DFT results

Crystal; Space group; Case; Theory; Remark; Mean atomic volume [Å3/atom]; expt.
TbNi₅Hg; R3̄m; -; PBE; -; 14; -
dhcp palladium; -; -; PBE; -; 15; Pd (Fm-3m): volume = 14.71 Å³/atom (diffraction)
HfSTe; R3m; -; PBE+D3(BJ); -; 25; -
RuNiSi₂; P4/mmm; pressurized to 6 GPa; r2SCAN; -; 11; -
GST-124; I4̄m2; -; PBEsol; -; 31; -
Mo₄SSe₇; Cm; under uniaxial strain of -1.6% in the [010] direction; GFN1-xTB (tight binding); doubtful: it relaxed to a cell whose proportions differ from the given one's by over 8%; 20; -
Ga₃PAs₂; P3m1; under uniaxial strain of -2% in the [11̄00] direction; PBEsol; -; 22; -
ScGe₂SbTe₅; P3m1; -; rev-vdW-DF2; -; 29; -
TaPt₃; Pmmn; -1% isotropic strain within the (001) plane; EAM (force field); -; 16; unstrained TaPt3 (Pmmn): volume = 15.39 Å³/atom (diffraction)
HfTi₅N₆; P2/m; -1.2% isotropic strain within the (001) plane; PBEsol; -; 10; -
CrF2; P42/mnm; -; PET-OMat-S (machine-learned potential); not the ground state; 13; CrF2 (P21/c): volume = 12.96 Å³/atom (diffraction)
Co3Rh; R-3m; -; PBE; -; 12; -
Ge₁₃Si; R3m; -3% isotropic strain within the (101̄0) plane; PBEsol; -; 22; -
BaCa₂Ti₃O₉; Cmmm; -; PBE; -; 12; -
B1 lithium chloride; -; pressurized to 6 GPa; revPBE+D3(BJ); -; 14; LiCl (Fm-3m) at ambient pressure: volume = 17.00 Å³/atom (diffraction)
Ti₂ZrSnO₈; I4̄; under uniaxial strain of +2.4% in the [001] direction; PBEsol; -; 11; -
CsRbSnF₆; P3̄m1; P3̄m1 chemical order, 0% hetero-pairs; SevenNet-l3i5+D3(BJ) (machine-learned potential); -; 19; -
Ge₂As₂STe₄; Cm; -; PET-OMat-S (machine-learned potential); -; 28; -
Y₃In₂AlN₆; P4mm; -; PBE; -; 13; -
Zr₂Ni₂In; P4/mbm; -; PBEsol; -; 17; -
Ag₃Cu₂Cl₅; C2/m; -; PBEsol; -; 21; -
Sc₂GaN₃; P3̄m1; -0.75% isotropic strain within the (0001) plane; PBE; -; 11; -
silver monoiodide-IV; -; +1.5% isotropic strain within the (001) plane; GFN1-xTB (tight binding); doubtful: it relaxed to a cell whose proportions differ from the given one's by over 8%; 32; unstrained AgI (P6mm): volume = 34.45 Å³/atom (diffraction)
Mg2SiO4; Pbam; -; PBEsol; -; 9; Mg2SiO4 (Pnma): volume = 10.37 Å³/atom (295 K, diffraction)